Relaxed structures from a DFT study of Rh on Ge's site in GeSe2 (I-42d)

They can include metastable forms and reference structures, such as a clean host or a free molecule. Learned potentials proposed many of the starting structures, and made any amorphous part.

A periodic cell (15 Ge, 1 Rh and 32 Se atoms, charge -4, net moment 1 μB), relaxed in DD-RSH-CAM:
48
Lattice="-11.5864 0 0 0 -11.5864 0 -5.7932 -5.7932 9.6418" pbc="T T T"
Ge -5.804 -5.78 0.079
Se -10.319 -10.316 0.901
Se -1.323 -1.293 0.918
Se -4.422 -10.066 1.183
Se -7.273 -7.221 1.246
Se -1.409 -7.24 1.172
Se -10.233 -4.395 1.177
Se -7.089 -1.465 1.232
Se -4.312 -4.377 1.258
Ge -11.535 -8.853 2.192
Ge -11.683 -2.753 2.199
Ge -5.937 -8.78 2.452
Ge -5.62 -2.81 2.489
Se -10.024 -13.042 3.349
Se -13.127 -10.14 3.436
Se -10.23 -7.467 3.563
Se -4.429 -7.332 3.568
Se -7.131 -4.246 3.614
Se -12.939 -4.113 3.627
Se -4.189 -13.039 3.694
Se -7.362 -10.126 3.681
Ge -2.853 -8.677 4.716
Ge -8.753 -2.899 4.692
Ge -8.667 -8.574 5.106
Ge -14.484 -14.564 5.174
Se -10.095 -4.523 5.737
Se -13.085 -7.074 5.773
Se -12.95 -12.78 5.949
Se -10.221 -10.314 5.922
Se -7.373 -13.094 6.01
Se -4.249 -10.067 6.018
Se -6.82 -6.881 6.726
Se -4.759 -4.733 6.817
Ge -8.796 -11.627 7.202
Ge -14.398 -11.502 7.227
Ge -8.635 -5.536 7.324
Ge -14.522 -6.068 7.397
Se -13.011 -16.055 8.341
Se -15.9 -12.977 8.326
Se -7.27 -10.206 8.337
Se -10.13 -7.139 8.286
Se -10.125 -13.025 8.572
Se -13.062 -10.1 8.592
Se -7.609 -15.713 8.784
Se -15.563 -7.486 8.848
Rh -5.81 -5.824 8.839
Ge -5.809 -11.609 9.577
Ge -11.539 -5.795 9.596

A periodic cell (15 Ge, 1 Rh and 32 Se atoms, charge -5), relaxed in DD-RSH-CAM:
48
Lattice="-11.5864 0 0 0 -11.5864 0 -5.7932 -5.7932 9.6418" pbc="T T T"
Ge -5.798 -5.771 0.049
Se -10.332 -10.309 0.99
Se -1.336 -1.331 0.97
Se -1.445 -7.249 1.113
Se -10.218 -4.399 1.146
Se -4.388 -10.064 1.181
Se -7.258 -7.225 1.208
Se -4.309 -4.379 1.241
Se -7.09 -1.474 1.241
Ge -11.567 -8.826 2.199
Ge -11.676 -2.784 2.204
Ge -5.934 -8.798 2.424
Ge -5.609 -2.806 2.484
Se -10.013 -13.082 3.375
Se -13.17 -10.106 3.452
Se -7.425 -10.146 3.546
Se -10.306 -7.42 3.54
Se -4.156 -13.033 3.641
Se -4.503 -7.32 3.609
Se -7.079 -4.267 3.639
Se -12.904 -4.144 3.627
Ge -2.881 -8.634 4.731
Ge -8.735 -2.946 4.707
Ge -8.613 -8.492 4.984
Ge -14.496 -14.599 5.133
Se -10.061 -4.597 5.727
Se -13.117 -7.02 5.766
Se -12.97 -12.788 5.924
Se -10.169 -10.243 5.88
Se -7.37 -13.115 6.018
Se -4.263 -10.041 6.037
Se -6.829 -7.052 6.963
Se -4.732 -4.59 7.018
Ge -8.785 -11.59 7.155
Ge -14.405 -11.505 7.205
Ge -8.617 -5.652 7.332
Ge -14.528 -5.978 7.417
Se -15.897 -12.973 8.326
Se -7.251 -10.199 8.317
Se -10.187 -7.185 8.314
Se -12.961 -16.018 8.375
Se -10.14 -12.998 8.502
Se -13.049 -10.094 8.551
Se -7.642 -15.758 8.759
Se -15.515 -7.454 8.85
Rh -5.806 -5.832 8.868
Ge -5.818 -11.614 9.569
Ge -11.53 -5.794 9.613

A periodic cell (15 Ge, 1 Rh and 32 Se atoms, charge -2, net moment 1 μB), relaxed in DD-RSH-CAM:
48
Lattice="-11.5864 0 0 0 -11.5864 0 -5.7932 -5.7932 9.6418" pbc="T T T"
Ge -0.03 -5.8 0.011
Ge -5.786 -5.737 0.048
Ge -5.706 -0.004 0.002
Se -10.248 -10.213 0.879
Se -1.218 -1.19 0.94
Se -4.345 -10.063 1.19
Se -1.459 -7.274 1.17
Se -7.226 -7.225 1.195
Se -10.258 -4.425 1.326
Se -4.332 -4.349 1.282
Se -7.098 -1.42 1.281
Ge -11.614 -8.871 2.202
Ge -11.677 -2.727 2.276
Ge -5.829 -8.701 2.406
Ge -5.688 -2.833 2.512
Se -10.054 -13.014 3.459
Se -13.097 -10.208 3.487
Se -10.211 -7.417 3.473
Se -7.279 -10.118 3.625
Se -4.35 -7.296 3.594
Se -13.032 -4.126 3.621
Se -4.285 -13.027 3.74
Se -7.162 -4.265 3.678
Ge -14.416 -8.712 4.738
Ge -8.732 -8.679 4.802
Ge -8.745 -2.874 4.767
Ge -14.593 -14.567 5.093
Se -12.994 -7.18 5.799
Se -10.193 -4.385 5.848
Se -7.327 -13.028 6.014
Se -10.133 -10.126 6.041
Se -4.262 -10.056 6.045
Se -7.323 -7.165 5.958
Se -13.064 -12.967 6.079
Se -4.633 -4.824 6.789
Ge -8.699 -11.562 7.239
Ge -8.74 -5.685 7.208
Ge -14.451 -11.514 7.27
Ge -14.403 -6.143 7.408
Se -12.988 -16.082 8.389
Se -15.915 -12.96 8.425
Se -7.229 -10.141 8.422
Se -10.152 -7.218 8.351
Se -10.135 -12.96 8.48
Se -13.043 -10.088 8.532
Se -7.53 -15.867 8.566
Se -15.501 -7.514 8.89
Rh -5.608 -5.784 8.966

A periodic cell (15 Ge, 1 Rh and 32 Se atoms, charge +3), relaxed in DD-RSH-CAM:
48
Lattice="-11.5864 0 0 0 -11.5864 0 -5.7932 -5.7932 9.6418" pbc="T T T"
Ge -5.784 -11.569 0.073
Ge -11.598 -5.795 0.112
Ge -5.79 -5.786 0.177
Se -0.954 -0.73 0.741
Se -10.684 -10.903 0.752
Se -4.319 -10.18 1.269
Se -7.172 -7.304 1.349
Se -1.384 -7.335 1.288
Se -10.252 -4.286 1.326
Se -7.245 -1.383 1.264
Se -4.398 -4.287 1.352
Ge -11.56 -8.905 2.312
Ge -11.653 -2.67 2.306
Ge -5.681 -8.714 2.508
Ge -5.884 -2.851 2.496
Se -9.934 -7.573 3.41
Se -13.251 -4.023 3.447
Se -10.214 -12.863 3.573
Se -12.937 -10.295 3.634
Se -4.146 -7.293 3.6
Se -7.394 -4.278 3.602
Se -4.582 -12.999 3.878
Se -6.963 -10.147 3.899
Ge -8.912 -2.879 4.734
Ge -14.256 -8.694 4.788
Ge -3.1 -14.416 4.986
Ge -8.506 -8.755 4.963
Se -10.467 -4.346 5.723
Se -12.695 -7.218 5.765
Se -7.293 -6.805 6.036
Se -10.024 -10.118 6.135
Se -4.334 -4.815 6.075
Se -7.43 -13.292 6.218
Se -13.153 -13.101 6.181
Se -4.167 -9.908 6.225
Ge -14.174 -6.05 7.139
Ge -8.986 -5.516 7.105
Ge -14.444 -11.55 7.413
Ge -8.718 -11.621 7.397
Se -7.524 -15.619 8.249
Rh -5.78 -5.778 8.157
Se -15.633 -7.535 8.266
Se -13.131 -16.039 8.515
Se -15.934 -12.986 8.544
Se -7.215 -10.179 8.51
Se -10.031 -7.095 8.498
Se -10.156 -13.014 8.602
Se -12.991 -10.147 8.589

A periodic cell (15 Ge, 1 Rh and 32 Se atoms, charge -1, net moment 2 μB), relaxed in DD-RSH-CAM:
48
Lattice="-11.5864 0 0 0 -11.5864 0 -5.7932 -5.7932 9.6418" pbc="T T T"
Ge -5.791 -11.584 0.038
Ge -5.796 -5.791 0.012
Se -10.111 -9.985 0.989
Se -1.49 -1.579 1.021
Se -7.212 -7.253 1.208
Se -1.419 -7.21 1.206
Se -10.189 -4.372 1.208
Se -4.374 -4.343 1.212
Se -4.366 -10.157 1.265
Se -7.214 -1.438 1.256
Ge -11.514 -8.688 2.308
Ge -11.685 -2.907 2.321
Ge -5.791 -8.689 2.434
Ge -5.791 -2.897 2.434
Se -10.182 -13.084 3.513
Se -12.984 -10.1 3.529
Se -10.17 -7.251 3.635
Se -4.315 -7.272 3.606
Se -7.253 -4.311 3.621
Se -4.33 -13.105 3.666
Se -7.242 -10.063 3.683
Se -13.024 -4.344 3.654
Ge -14.403 -8.686 4.775
Ge -8.758 -2.893 4.776
Ge -8.704 -8.629 4.857
Ge -14.483 -2.957 4.87
Se -13.056 -13.058 6.04
Se -7.321 -13.045 5.978
Se -10.127 -10.123 6.019
Se -4.263 -10.124 5.966
Se -13.004 -7.225 5.979
Se -10.152 -4.356 5.983
Se -7.3 -7.194 6.096
Se -4.289 -4.401 6.113
Ge -14.479 -11.584 7.209
Ge -8.703 -11.581 7.204
Ge -14.449 -5.885 7.307
Ge -8.706 -5.699 7.301
Se -12.991 -15.976 8.426
Se -15.941 -12.999 8.392
Se -13.043 -10.173 8.448
Se -7.234 -10.168 8.381
Se -10.164 -7.185 8.43
Se -10.129 -12.992 8.45
Se -7.375 -15.892 8.602
Se -15.762 -7.272 8.624
Ge -5.801 -11.585 9.612
Rh -5.793 -5.798 9.616

A periodic cell (15 Ge, 1 Rh and 32 Se atoms, charge +1, net moment 2 μB), relaxed in DD-RSH-CAM:
48
Lattice="-11.5864 0 0 0 -11.5864 0 -5.7932 -5.7932 9.6418" pbc="T T T"
Ge -5.795 -11.578 0.017
Se -10.246 -10.251 1.109
Se -1.346 -1.334 1.086
Se -7.204 -7.264 1.205
Se -1.428 -7.265 1.181
Se -10.165 -4.325 1.184
Se -4.395 -4.341 1.204
Se -7.227 -1.419 1.229
Se -4.361 -10.173 1.251
Ge -11.598 -8.714 2.385
Ge -5.774 -8.681 2.43
Ge -11.585 -2.865 2.37
Ge -5.808 -2.895 2.418
Se -13.064 -4.284 3.54
Se -4.335 -13.059 3.604
Se -10.141 -13.031 3.584
Se -12.999 -10.137 3.633
Se -7.218 -10.102 3.649
Se -10.115 -7.301 3.551
Se -4.313 -7.263 3.617
Se -7.247 -4.313 3.63
Ge -14.457 -8.694 4.818
Ge -8.673 -8.673 4.834
Ge -8.724 -2.894 4.805
Ge -2.921 -2.911 4.823
Se -13.076 -13.067 6.033
Se -10.095 -10.134 6.023
Se -4.303 -10.121 6.037
Se -13.002 -7.245 5.991
Se -10.188 -4.352 5.953
Se -4.306 -4.409 6.04
Se -7.296 -13.108 6.085
Se -7.292 -7.173 6.052
Ge -14.48 -11.594 7.232
Ge -8.693 -11.585 7.247
Ge -14.403 -5.812 7.23
Ge -8.778 -5.749 7.22
Se -15.939 -13.012 8.433
Se -10.133 -13.01 8.447
Se -13.036 -10.169 8.431
Se -7.223 -10.158 8.428
Se -13.026 -15.935 8.459
Se -10.128 -7.213 8.475
Se -7.428 -15.906 8.601
Se -15.734 -7.221 8.624
Rh -5.795 -5.778 9.449
Ge -11.595 -11.591 9.637
Ge -5.792 -11.587 9.637

A periodic cell (15 Ge, 1 Rh and 32 Se atoms, charge +1), relaxed in DD-RSH-CAM:
48
Lattice="-11.5864 0 0 0 -11.5864 0 -5.7932 -5.7932 9.6418" pbc="T T T"
Ge -5.796 -11.581 0.004
Ge -5.797 -5.796 0.002
Se -10.22 -10.165 1.143
Se -4.361 -10.157 1.212
Se -7.205 -7.255 1.212
Se -1.437 -7.261 1.176
Se -10.16 -4.329 1.176
Se -4.39 -4.34 1.213
Se -7.233 -1.438 1.188
Se -1.386 -1.427 1.156
Ge -11.62 -8.68 2.423
Ge -5.777 -8.693 2.414
Ge -11.562 -2.905 2.42
Ge -5.81 -2.882 2.401
Se -10.131 -13.051 3.621
Se -4.318 -13.041 3.565
Se -13.021 -10.125 3.642
Se -7.236 -10.115 3.613
Se -10.126 -7.28 3.578
Se -4.326 -7.272 3.616
Se -13.057 -4.31 3.575
Se -7.239 -4.305 3.625
Ge -8.685 -14.474 4.833
Ge -14.478 -8.693 4.834
Ge -8.688 -8.699 4.812
Ge -2.907 -2.884 4.799
Se -13.071 -13.041 6.017
Se -10.109 -10.148 6.01
Se -7.276 -7.223 6.002
Se -4.324 -4.351 5.994
Se -7.261 -13.067 6.08
Se -4.322 -10.116 6.058
Se -13.042 -7.261 6.051
Se -10.125 -4.317 6.051
Ge -14.487 -11.597 7.236
Ge -8.69 -11.577 7.241
Ge -14.454 -5.761 7.197
Ge -8.716 -5.804 7.208
Se -15.947 -13.016 8.437
Se -10.132 -13 8.442
Se -13.037 -10.178 8.434
Se -7.232 -10.152 8.436
Se -15.938 -7.17 8.448
Se -7.216 -16 8.488
Se -13.049 -15.939 8.456
Se -10.105 -7.216 8.476
Ge -5.798 -11.585 9.637
Rh -5.79 -5.81 9.625

A periodic cell (15 Ge, 1 Rh and 32 Se atoms, charge -3, net moment 2 μB), relaxed in DD-RSH-CAM:
48
Lattice="-11.5864 0 0 0 -11.5864 0 -5.7932 -5.7932 9.6418" pbc="T T T"
Ge -5.792 -5.718 0.052
Se -1.274 -1.353 0.924
Se -10.186 -10.145 1.064
Se -4.379 -10.021 1.13
Se -1.401 -7.267 1.139
Se -7.247 -7.21 1.183
Se -10.208 -4.463 1.281
Se -4.333 -4.343 1.284
Se -7.098 -1.417 1.259
Ge -11.52 -8.759 2.275
Ge -11.682 -2.817 2.274
Ge -5.861 -8.697 2.391
Ge -5.633 -2.76 2.512
Se -10.052 -13.036 3.399
Se -13.056 -10.139 3.465
Se -4.161 -12.988 3.648
Se -10.229 -7.287 3.64
Se -4.359 -7.298 3.556
Se -7.29 -10.087 3.659
Se -7.108 -4.213 3.678
Se -13.006 -4.136 3.665
Ge -2.845 -8.708 4.72
Ge -8.748 -2.868 4.74
Ge -8.738 -8.639 4.839
Ge -14.582 -14.565 5.171
Se -13.071 -7.139 5.8
Se -10.181 -4.378 5.836
Se -7.334 -13.036 6.005
Se -12.985 -12.834 5.954
Se -10.135 -10.132 6.036
Se -4.261 -10.054 6.029
Se -7.305 -7.189 6.027
Se -4.86 -4.983 6.924
Ge -8.695 -11.561 7.234
Ge -14.395 -11.507 7.212
Ge -8.749 -5.685 7.213
Ge -14.512 -6.175 7.435
Se -13.058 -16.08 8.336
Se -15.886 -12.972 8.333
Se -10.213 -7.21 8.311
Se -7.201 -10.149 8.392
Se -10.117 -12.945 8.507
Se -7.591 -15.899 8.626
Se -13.063 -10.071 8.555
Se -15.516 -7.567 8.951
Rh -5.644 -5.813 9.054
Ge -5.773 -11.609 9.598
Ge -11.546 -5.77 9.601

A periodic cell (15 Ge, 1 Rh and 32 Se atoms, charge -3), relaxed in DD-RSH-CAM with forces of up to 0.11 eV/Å left:
48
Lattice="-11.5864 0 0 0 -11.5864 0 -5.7932 -5.7932 9.6418" pbc="T T T"
Ge -5.787 -5.711 0.05
Se -10.258 -10.237 0.89
Se -4.386 -10.022 1.14
Se -1.415 -7.264 1.131
Se -1.261 -1.27 1.084
Se -7.243 -7.194 1.193
Se -10.2 -4.451 1.256
Se -4.327 -4.341 1.284
Se -7.088 -1.43 1.262
Ge -11.6 -8.862 2.201
Ge -11.668 -2.824 2.306
Ge -5.858 -8.685 2.397
Ge -5.616 -2.756 2.524
Se -10.031 -13.058 3.43
Se -13.116 -10.171 3.471
Se -10.227 -7.398 3.502
Se -4.141 -12.981 3.645
Se -7.291 -10.099 3.637
Se -4.363 -7.281 3.563
Se -12.972 -4.165 3.667
Se -7.086 -4.229 3.676
Ge -2.853 -8.688 4.734
Ge -8.711 -2.88 4.749
Ge -8.736 -8.658 4.827
Ge -14.538 -14.56 5.17
Se -13.089 -7.119 5.825
Se -10.166 -4.391 5.822
Se -12.957 -12.785 5.925
Se -7.324 -13.034 6.031
Se -10.139 -10.131 6.04
Se -7.309 -7.149 5.987
Se -4.26 -10.034 6.052
Se -4.862 -4.876 6.984
Ge -8.695 -11.557 7.244
Ge -14.382 -11.502 7.205
Ge -8.753 -5.677 7.224
Ge -14.549 -6.12 7.439
Se -15.878 -12.986 8.308
Se -10.19 -7.208 8.335
Se -13.049 -16.068 8.355
Se -7.195 -10.154 8.411
Se -10.124 -12.947 8.501
Se -7.596 -15.894 8.648
Se -13.058 -10.065 8.555
Se -15.534 -7.528 8.974
Rh -5.704 -5.861 9.066
Ge -11.546 -17.358 9.61
Ge -17.338 -11.623 9.591

A periodic cell (15 Ge, 1 Rh and 32 Se atoms, net moment 3 μB), relaxed in DD-RSH-CAM:
48
Lattice="-11.5864 0 0 0 -11.5864 0 -5.7932 -5.7932 9.6418" pbc="T T T"
Ge -5.792 -11.581 0.038
Ge -5.799 -5.795 0.007
Se -10.147 -10.03 1.012
Se -1.452 -1.549 1.016
Se -7.204 -7.26 1.212
Se -1.424 -7.225 1.173
Se -10.179 -4.361 1.174
Se -4.389 -4.344 1.215
Se -7.218 -1.431 1.248
Se -4.366 -10.165 1.27
Ge -11.546 -8.665 2.338
Ge -11.652 -2.931 2.34
Ge -5.78 -8.681 2.445
Ge -5.8 -2.898 2.436
Se -10.188 -13.077 3.528
Se -4.317 -13.089 3.635
Se -12.979 -10.103 3.56
Se -4.31 -7.26 3.621
Se -10.16 -7.239 3.616
Se -13.036 -4.357 3.624
Se -7.253 -4.315 3.633
Se -7.24 -10.072 3.671
Ge -14.418 -8.687 4.792
Ge -8.705 -8.638 4.84
Ge -14.481 -2.948 4.843
Ge -8.754 -2.893 4.783
Se -13.056 -13.064 6.028
Se -7.326 -13.059 6.008
Se -10.124 -10.121 6.014
Se -4.266 -10.127 5.994
Se -13.007 -7.238 6.007
Se -10.158 -4.349 5.992
Se -7.306 -7.19 6.078
Se -4.287 -4.401 6.083
Ge -14.47 -11.598 7.216
Ge -8.709 -11.572 7.217
Ge -14.426 -5.84 7.288
Ge -8.733 -5.728 7.282
Se -15.951 -13.017 8.384
Se -10.127 -12.997 8.45
Se -13.045 -10.174 8.447
Se -7.223 -10.15 8.378
Se -13.003 -15.947 8.454
Se -10.143 -7.203 8.466
Se -7.345 -15.922 8.596
Se -15.794 -7.229 8.615
Ge -5.798 -11.586 9.593
Rh -5.791 -5.796 9.616

A periodic cell (15 Ge, 1 Rh and 32 Se atoms, net moment 1 μB), relaxed in DD-RSH-CAM:
48
Lattice="-11.5864 0 0 0 -11.5864 0 -5.7932 -5.7932 9.6418" pbc="T T T"
Ge -5.791 -11.581 0.058
Se -10.248 -10.223 1.102
Se -1.35 -1.365 1.099
Se -7.205 -7.253 1.206
Se -1.426 -7.253 1.177
Se -10.173 -4.336 1.18
Se -4.386 -4.344 1.209
Se -4.359 -10.158 1.278
Se -7.221 -1.437 1.259
Ge -11.594 -8.728 2.361
Ge -5.789 -8.684 2.44
Ge -11.591 -2.855 2.357
Ge -5.795 -2.9 2.437
Se -10.133 -7.29 3.544
Se -13.042 -4.3 3.549
Se -4.329 -13.076 3.639
Se -10.119 -13.043 3.564
Se -13.035 -10.128 3.594
Se -4.337 -7.26 3.632
Se -7.232 -4.323 3.645
Se -7.238 -10.088 3.666
Ge -14.445 -8.678 4.811
Ge -8.699 -8.653 4.835
Ge -14.481 -2.933 4.832
Ge -8.728 -2.905 4.801
Se -13.061 -13.063 6.032
Se -7.31 -13.062 6.033
Se -10.119 -10.12 6.022
Se -4.283 -10.122 6.018
Se -13 -7.238 5.987
Se -10.177 -4.353 5.965
Se -7.308 -7.18 6.062
Se -4.283 -4.401 6.069
Ge -14.474 -11.596 7.225
Ge -8.706 -11.576 7.225
Ge -14.41 -5.84 7.269
Ge -8.762 -5.729 7.257
Se -15.942 -13.009 8.415
Se -10.132 -13.005 8.443
Se -13.039 -10.17 8.438
Se -7.235 -10.161 8.411
Se -12.995 -15.96 8.457
Se -10.153 -7.194 8.47
Se -7.41 -15.889 8.569
Se -15.737 -7.265 8.593
Rh -5.796 -5.792 9.421
Ge -11.59 -11.588 9.64
Ge -5.798 -11.585 9.621

A periodic cell (16 Ge and 32 Se atoms), relaxed in HSE06:
48
Lattice="-11.5864 0 0 0 -11.5864 0 -5.7932 -5.7932 9.6418" pbc="T T T"
Ge -11.589 -5.785 0.011
Ge -5.783 -5.777 0.022
Se -10.168 -10.145 1.195
Se -4.362 -10.137 1.204
Se -7.206 -7.24 1.212
Se -1.429 -7.245 1.199
Se -10.167 -4.349 1.231
Se -4.358 -4.344 1.239
Se -1.423 -1.451 1.202
Se -7.198 -1.449 1.211
Ge -11.591 -8.696 2.4
Ge -5.785 -8.692 2.414
Ge -11.583 -2.881 2.421
Ge -5.777 -2.883 2.433
Se -10.127 -13.046 3.619
Se -4.329 -13.042 3.635
Se -13.025 -10.119 3.619
Se -7.233 -10.119 3.614
Se -10.133 -7.276 3.598
Se -4.336 -7.27 3.621
Se -13.02 -4.3 3.641
Se -7.226 -4.303 3.639
Ge -14.475 -14.469 4.845
Ge -8.689 -14.472 4.833
Ge -14.475 -8.695 4.823
Ge -8.688 -8.694 4.81
Se -7.267 -13.033 6.05
Se -10.109 -10.138 6.021
Se -4.311 -10.14 6.033
Se -13.056 -7.241 6.024
Se -7.268 -7.244 6.015
Se -10.116 -4.345 6.022
Se -4.314 -4.343 6.035
Se -13.049 -13.037 6.061
Ge -8.689 -11.574 7.243
Ge -14.478 -5.797 7.234
Ge -8.69 -5.796 7.221
Ge -14.469 -11.571 7.251
Se -13.026 -15.962 8.439
Se -7.234 -15.964 8.421
Se -7.231 -10.152 8.438
Se -15.921 -7.226 8.438
Se -10.129 -7.22 8.435
Se -15.917 -12.991 8.456
Se -10.128 -12.995 8.459
Se -13.024 -10.147 8.459
Ge -11.574 -5.794 9.641
Ge -5.793 -5.802 9.631

A periodic cell (16 Ge and 32 Se atoms), relaxed in DD-RSH-CAM:
48
Lattice="-11.5864 0 0 0 -11.5864 0 -5.7932 -5.7932 9.6418" pbc="T T T"
Ge -11.589 -5.79 0.01
Ge -5.782 -5.783 0.025
Ge -5.779 -0.006 0.003
Se -10.17 -10.149 1.194
Se -4.363 -10.144 1.208
Se -7.201 -7.246 1.215
Se -1.425 -7.25 1.199
Se -10.172 -4.354 1.229
Se -4.361 -4.35 1.243
Se -7.194 -1.455 1.213
Se -1.421 -1.454 1.201
Ge -11.59 -8.7 2.4
Ge -5.782 -8.698 2.417
Ge -11.584 -2.886 2.421
Ge -5.778 -2.889 2.436
Se -10.127 -13.054 3.617
Se -4.331 -13.051 3.639
Se -13.023 -10.12 3.621
Se -7.231 -10.12 3.618
Se -10.131 -7.284 3.597
Se -4.333 -7.279 3.624
Se -13.02 -4.302 3.64
Se -7.227 -4.307 3.64
Ge -14.474 -14.474 4.846
Ge -8.691 -14.477 4.832
Ge -14.472 -8.7 4.827
Ge -8.687 -8.699 4.811
Se -7.272 -13.038 6.048
Se -10.106 -10.142 6.021
Se -4.306 -10.145 6.035
Se -13.054 -7.247 6.028
Se -7.272 -7.249 6.017
Se -10.114 -4.35 6.022
Se -4.308 -4.351 6.036
Se -13.052 -13.043 6.064
Ge -8.69 -11.579 7.242
Ge -14.474 -5.803 7.236
Ge -8.69 -5.799 7.222
Ge -14.468 -11.576 7.254
Se -13.025 -15.97 8.442
Se -7.232 -15.97 8.42
Se -7.231 -10.16 8.436
Se -15.919 -7.226 8.44
Se -10.127 -7.22 8.437
Se -15.917 -12.994 8.457
Se -10.127 -12.997 8.46
Se -13.022 -10.156 8.462
Ge -5.793 -5.806 9.632
